{"formula": "Cr4GaGeC2", "sg": "No. 187", "xc": "r2SCAN", "bulk modulus [GPa]": 121}
{"formula": "LaNiAl3", "sg": "No. 107", "xc": "r2SCAN", "bulk modulus [GPa]": 90}
{"formula": "LiYCo2Al2", "sg": "Imm2", "xc": "r2SCAN", "bulk modulus [GPa]": 87}
{"formula": "Fe5Ni5Si6", "sg": "No. 38", "xc": "r2SCAN", "bulk modulus [GPa]": 192}
{"formula": "CaFeC2", "sg": "Amm2", "xc": "r2SCAN", "bulk modulus [GPa]": 106}
{"formula": "CNCl", "sg": "No. 59", "xc": "r²SCAN+rVV10", "bulk modulus [GPa]": 11}
{"formula": "Fe3Ga", "sg": "No. 223", "xc": "r2SCAN", "bulk modulus [GPa]": 142}
{"formula": "β-NaBH4", "sg": "No. 137", "expt.": "bulk modulus 22.2 GPa (tetragonal)", "xc": "r2SCAN", "bulk modulus [GPa]": 22}
{"formula": "MgB10H8", "sg": "No. 15", "xc": "r2SCAN", "bulk modulus [GPa]": 23}
{"formula": "MnWO4", "sg": "I41md", "expt.": "MnWO4 (P2/c): bulk modulus 131 GPa (single crystal, high-pressure single-crystal diffraction of Macavei and Schulz)", "xc": "r²SCAN+U", "bulk modulus [GPa]": 121}
{"formula": "WMn2Al2Si4", "sg": "No. 139", "xc": "r2SCAN", "bulk modulus [GPa]": 191}
{"formula": "RuOs2O6", "sg": "Pnnm", "xc": "r2SCAN", "bulk modulus [GPa]": 283}
{"formula": "Ti4Ta", "sg": "No. 2", "xc": "r2SCAN", "bulk modulus [GPa]": 111}
{"formula": "Fe3Pd", "sg": "No. 223", "xc": "r2SCAN", "bulk modulus [GPa]": 173}
{"formula": "CoV2O5", "sg": "No. 15", "xc": "r²SCAN+U", "bulk modulus [GPa]": 136}
{"formula": "Zr3TaW2TcNiC4", "sg": "P4mm", "xc": "PBEsol", "bulk modulus [GPa]": 268}
{"formula": "Fe9Si", "sg": "No. 88", "xc": "r2SCAN", "bulk modulus [GPa]": 180}
{"formula": "Ta5O7", "sg": "P4/mmm", "xc": "r²SCAN+rVV10", "bulk modulus [GPa]": 251}
{"formula": "Mn5CrO6", "sg": "No. 131", "xc": "r²SCAN+U", "bulk modulus [GPa]": 121}
{"formula": "AlCr2V4N7", "sg": "No. 166", "case": "spin-paired calculation", "xc": "r2SCAN", "bulk modulus [GPa]": 342}
{"formula": "Sc4O5", "sg": "No. 87", "xc": "r2SCAN", "bulk modulus [GPa]": 171}
{"formula": "ZrWC2", "sg": "No. 123", "xc": "r2SCAN", "bulk modulus [GPa]": 300}
{"formula": "TiNb3O6", "sg": "No. 148", "xc": "r²SCAN+U+rVV10", "bulk modulus [GPa]": 167}
{"formula": "Hf4Fe7Co", "sg": "No. 164", "xc": "r2SCAN", "bulk modulus [GPa]": 152}
{"formula": "Sc3Co3InGe2", "sg": "No. 189", "xc": "r2SCAN", "bulk modulus [GPa]": 104}
{"formula": "Mn9RuSn2", "sg": "No. 164", "xc": "r2SCAN", "bulk modulus [GPa]": 83}
{"formula": "PaBC", "sg": "No. 63", "xc": "r2SCAN", "bulk modulus [GPa]": 218}
{"formula": "Co2SnGe", "sg": "No. 14", "xc": "r2SCAN", "bulk modulus [GPa]": 145}
{"formula": "Mn8Ni6ZnGaSb8", "sg": "No. 216", "xc": "r2SCAN", "bulk modulus [GPa]": 97}
{"formula": "Cs2Mg3Te4", "sg": "Ibam", "xc": "r²SCAN+rVV10", "bulk modulus [GPa]": 20}
{"formula": "LiZr2Co4Pd2In3", "sg": "No. 71", "xc": "r2SCAN", "bulk modulus [GPa]": 119}
{"formula": "Rb2TlGaO4", "sg": "No. 82", "xc": "r2SCAN", "bulk modulus [GPa]": 53}